{"compound": "omega-phase columbium", "method": "GFN1-xTB (tight binding)", "volume per atom [Å3/atom]": 19.9, "experiment": "Nb (Im-3m): volume 17.98 Å³/atom (diffraction)"}
{"compound": "zinc metasilicate", "space_group": "Ibam", "system": "starting from the Ibam structure", "method": "r²SCAN", "volume per atom [Å3/atom]": 13.9, "experiment": "ZnSiO3 (C2/c): volume 11.05 Å³/atom (diffraction)"}
{"compound": "hafnium titanate", "space_group": "I41/amd", "method": "GGA-PBEsol", "volume per atom [Å3/atom]": 12.0}
{"compound": "Li16TaNbP8O", "space_group": "R3", "system": "+1% equibiaxial strain in (0001)", "method": "PET-OMat-S (machine-learned potential)", "volume per atom [Å3/atom]": 16.3}
{"compound": "Li5AgCl6", "space_group": "C2/m", "system": "+1% equibiaxial strain in (010)", "method": "DFT-LDA", "volume per atom [Å3/atom]": 16.4}
{"compound": "La2ScTiO6", "space_group": "I4/m", "method": "GGA-PBE", "volume per atom [Å3/atom]": 12.9}
{"compound": "CsTlPtCl3Br3", "space_group": "R3m", "method": "r²SCAN", "volume per atom [Å3/atom]": 30.9}
{"compound": "Bi2FeAlO6", "space_group": "R3", "system": "uniaxially strained by +1.2% along [1-100]", "method": "SevenNet-0 (machine-learned potential)", "remark": "not the ground state", "volume per atom [Å3/atom]": 12.0}
{"compound": "Sr3CrO4F", "space_group": "I4/mcm", "method": "PBE+U", "volume per atom [Å3/atom]": 15.3}
{"compound": "Au3Ag2Cu2Al2", "space_group": "P3m1", "method": "GGA-PBEsol", "volume per atom [Å3/atom]": 15.2}
{"compound": "ZrTi2SnO8", "space_group": "Imm2", "method": "WC", "volume per atom [Å3/atom]": 11.5}
{"compound": "MgBiVO5", "space_group": "P21/c", "system": "+1.6% equibiaxial strain in (001)", "method": "GGA-PBEsol", "volume per atom [Å3/atom]": 14.1}
{"compound": "InGaN2", "space_group": "P-6m2", "method": "GFN1-xTB (tight binding)", "volume per atom [Å3/atom]": 14.6}
{"compound": "AlGa3O6", "space_group": "R3", "system": "-1.6% equibiaxial strain in (10-10)", "method": "GFN1-xTB (tight binding)", "volume per atom [Å3/atom]": 10.2}
{"compound": "MoCoNi2", "space_group": "F-43m", "method": "r²SCAN", "remark": "doubtful", "volume per atom [Å3/atom]": 11.9}
{"compound": "HfTi3Ge2Si6", "space_group": "P2", "method": "GGA-PBE", "volume per atom [Å3/atom]": 15.2}